According to GGA-PBEsol, a nanosheet of Ga₂In₂SSe₃ (remark: doubtful) has an ionization potential of 5.98 eV.

At the GGA-PBEsol level, monoclinic Si₂CGe (Cm, No. 8) ((001)-plane biaxial strain: -2%) shows a density of states within about 0.4 eV of the Fermi energy of 0.164 states/eV per atom and a mean in-plane stress (negative in compression) of -4.558 GPa.

At the r²SCAN+rVV10 level, trigonal Al₄TeSe₂S (P3m1, No. 156) (under +2.25% shear between [11̄00] and [0001]) shows a total energy per atom referenced to zero strain of 0.337 meV atom⁻¹ and a τ of 0.189 GPa.

At the PBE0 level, sulvanite copper tantalum telluride shows a theoretical Eg (direct) of 3.032 eV.

According to PBE+D3, rhombohedral aluminum oxide (R3m, No. 160) (+2.4% uniaxial deformation along [0001]) (remark: doubtful) has a theoretical energy gap of 4.05 eV. Experiment gives unstrained Al2O3 (R-3c) a band gap of 8.8 eV.

At the HSE06 hybrid DFT level, a sheet of Hf2ZrS6 shows a theoretical energy gap of 1.95 eV.

According to r2SCAN meta-GGA, monoclinic cadmium metastannate (C2/m, No. 12) (+2.4% uniaxial deformation along [010]) has a cell parameter a of 12.11 angstrom, a length of lattice vector b of 3.335 angstrom, a length of lattice vector c of 7.162 angstrom, a volumetric mass density of 6.712 g/cm^3, an average distance from each atom to its closest neighbor of 2.053 angstrom and a minimum first-shell distance around Sn of 1.982 angstrom. Experiment gives unstrained CdSnO3 (perovskite type, Pnma) a density of 7.615 g/cm³ (X-ray cell volume).

According to GGA-PBEsol, rutile hafnia (P4₂/mnm, No. 136) ((001)-plane biaxial strain: +0.8%) has a hole eff. mass (directional harmonic avg.) of 2.015 m_e, a total energy per atom referenced to zero strain of 1.699 meV atom⁻¹ and a mean in-plane stress (negative in compression) of 3.022 GPa.

At the GGA-PBEsol level, Nb2C (P-3m1) (remark: doubtful) shows an unscreened plasma energy averaged over polarisation directions of 3.240 eV and an ωp (basal plane) of 3.212 eV.

According to DFT-LDA, tetragonal Ga₇As₆Sb (I4̄m2, No. 119) has an atomic volume of 23.0 Å^3/atom.

At the r2SCAN meta-GGA level, tetragonal Hf₂CaSrO₆ (I4̄2m, No. 121) shows an atomic volume of 13.3 Å^3/atom.

At the WC level, cubic calcium thioaluminate (Fd3̄m, No. 227) shows a conduction-band effective mass of 0.51 m_e.